When LiZn2AlS4 (space group I-42m) is calculated with optB88-vdW (remark: doubtful: it includes the strain energy of another functional's geometry), the heat of formation is -1.23 eV atom⁻¹.

When Cu3PSe4 (space group P-43m) (-1% biaxial strain in the (001) plane) is calculated with DFT-PBEsol, the DOS within ~0.2 eV of E_F is 0.324 states/eV per atom, the energy difference ΔE with respect to the unstrained lattice is 0.858 meV atom⁻¹ and the direction-averaged in-plane stress σ_ip (positive for tension) is -0.711 GPa.

When CoCu4Sn (space group F-43m) is calculated with AM05+SOC (remark: not the ground state), the DOS within ~0.2 eV of E_F is 0.842 states/eV per atom and the maximum absolute m_orb over all atomic sites is 0.194 Bohr magnetons.

When LiSrCuF6 (space group P312) (+2.25% uniaxial strain along [1-100], other dimensions held) is calculated with WC, the maximum site-projected spin moment is 1.113 Bohr magnetons.

When Sn7SSe5Te (space group R3m) is calculated with PET-OMat-S (machine-learned potential), the wavenumber of the lowest-lying optical phonon at the Brillouin zone centre (negative if imaginary) is 15.75 cm-1.

We ran DFT-HSE06 on BVO4 (space group I41/amd) (on the lattice of BTaO4) and found that its calculated smallest direct gap is 2.008 eV.

We ran DFT-PBEsol on Ag2Zn3Al (space group R-3m) and found that its volume per atom is 15.2 Å³/atom.

We ran DFT-r2SCAN on CrFe2Ir9 (space group P-3m1) and found that its volume per atom is 13.8 Å³/atom.

We ran DFT-HSE06 on BaS2 (space group Immm) (+3.6% biaxial strain in the (010) plane) and found that its calculated smallest direct gap is 2.404 eV, its energy difference ΔE with respect to the unstrained lattice is 12.62 meV atom⁻¹ and its direction-averaged in-plane stress σ_ip (positive for tension) is 1.769 GPa.

When wurtzite MnTe (space group P63mc) is calculated with DFT-HSE06 (remark: not the ground state), the calculated band gap E_g is 1.90 eV. In the lab, MnTe (P63mc) shows a band gap of 2.4 eV (film, UV-Vis absorption).

When Ir4Se3SF4 (space group R3m) is calculated with vdW-DF3-opt1, the m_e* is 1.12 m0.

When SrCaMgGa (space group F-43m) is calculated with AM05, the DOS within ~0.2 eV of E_F is 0.605 states/eV per atom and the average Fermi velocity is 5.217 10⁵ m/s.